DFT results

## LaSbSc2O6 (No. 155)
DFT (PBEsol) results
m_h* (harmonic average over directions): 1.618 mₑ

## WS2 (No. 194), under biaxial strain of +1.2% in the (0001) plane
DFT-LDA results
m_h* (harmonic average over directions): 0.591 mₑ
experiment: WS2 (single layer, P63/mmc): hole mass = 0.4 m_e (monolayer, film, 110 K, ARPES)

## Be2YN2Cl (No. 187), under biaxial strain of -0.8% in the (0001) plane
DFT (PBEsol) results
remark: doubtful
m_h* (harmonic average over directions): 1.105 mₑ

## Mg2GeSiO6 (No. 146), under biaxial strain of -2.4% in the (0001) plane
r²SCAN+D3(BJ) results
m_h* (harmonic average over directions): 1.686 mₑ